DFT results

We ran MACE-MPA-0 (machine-learned potential) on RuAl₂N₃ [#59] and found that its atomic volume is 8.8 Å³/atom.

When Bi₃TiAl₂O₉ [#123] is calculated with GGA-PBEsol, the atomic volume is 11.2 Å³/atom.

When Sr₂HfFeO₆ [#225] is calculated with SevenNet-l3i5 (machine-learned potential), the atomic volume is 13.0 Å³/atom.

We ran SevenNet-l3i5 (machine-learned potential) on NiTi₂ [#225] and found that its atomic volume is 16.5 Å³/atom. When NiTi2 (Fd-3m) is measured, the volume is 14.94 Å³/atom (diffraction).

We ran GGA-PBEsol on InGaNAs [R3m] (+3% uniaxial strain along [11-20]) and found that its atomic volume is 18.9 Å³/atom.

When CoNiO2 [R-3m] is calculated with GGA-PBEsol, the atomic volume is 8.8 Å³/atom.

When Pt₄C [#221] is calculated with PET-OMat-S (machine-learned potential), the atomic volume is 14.4 Å³/atom.

When PNbS4 [Cm] is calculated with PBE+D3(BJ), the atomic volume is 17.7 Å³/atom.

When Co₇Cu₃ [#38] (uniaxial strain ε = +2% along [010]) is calculated with GGA-PBEsol, the atomic volume is 10.7 Å³/atom.

When ordered In₀.₆Ga₀.₂Al₀.₂N [#160] is calculated with DFT-LDA, the atomic volume is 13.4 Å³/atom.

When ordered Ba₀.₅Ca₀.₅NbO₃ [#123] (uniaxial strain ε = +1.5% along [100]) is calculated with r2SCAN meta-GGA, the atomic volume is 13.4 Å³/atom.

We ran PBE+U on Co₆VO₈ [#166] and found that its atomic volume is 10.4 Å³/atom.

When ordered Ge₀.₅Si₀.₅O₂ [#65] is calculated with GGA-PBE, the atomic volume is 8.9 Å³/atom.

When L11 CoPt (spins antiparallel between neighbouring (11-20) planes) is calculated with GGA-PBEsol, the atomic volume is 13.0 Å³/atom. Experimentally, CoPt (P4/mmm) has a volume of 13.34 Å³/atom (diffraction).

We ran MACE-MPA-0 (machine-learned potential) on AgGaO₂ (silver gallate) [#122] and found that its atomic volume is 14.2 Å³/atom. Experiment gives AgGaO2 (Pna21) a volume of 13.59 Å³/atom (293 K, diffraction).

We ran PET-MAD-S 1.6 (machine-learned potential) on CsScBr₂Cl [#123] (biaxial ε∥ = +1.5%, (110) plane) and found that its atomic volume is 30.9 Å³/atom.

We ran r2SCAN meta-GGA on ordered Si₀.₅Ge₀.₂₅Sn₀.₂₅ [#156] (uniaxial strain ε = +2.25% along [11-20]) and found that its atomic volume is 24.6 Å³/atom.

We ran GGA-PBEsol on YSc₂BN₄ [#139] and found that its atomic volume is 11.3 Å³/atom.

When ordered HgSe₀.₂₅Te₀.₇₅ [#160] is calculated with Stillinger-Weber (force field), the atomic volume is 32.2 Å³/atom.

When bcc niobium metal (biaxial ε∥ = +1%, (001) plane) is calculated with GGA-PBE, the atomic volume is 18.3 Å³/atom. Experiment gives unstrained Nb (Im-3m) a volume of 18.56 Å³/atom (diffraction).

We ran PET-OMat-S+D3(BJ) (machine-learned potential) on In2AlN3 [R3] and found that its atomic volume is 13.8 Å³/atom.

When ordered In₀.₅Ga₀.₅AlO₃ [#8] (biaxial ε∥ = +1%, (001) plane) is calculated with MACE-MPA-0 (machine-learned potential), the atomic volume is 11.3 Å³/atom.

When FeNiB [#46] (biaxial ε∥ = +1.2%, (001) plane) is calculated with GGA-PBE, the atomic volume is 9.1 Å³/atom.

We ran PET-OMAD-S (machine-learned potential) on WVSi₄ [#65] and found that its atomic volume is 13.0 Å³/atom.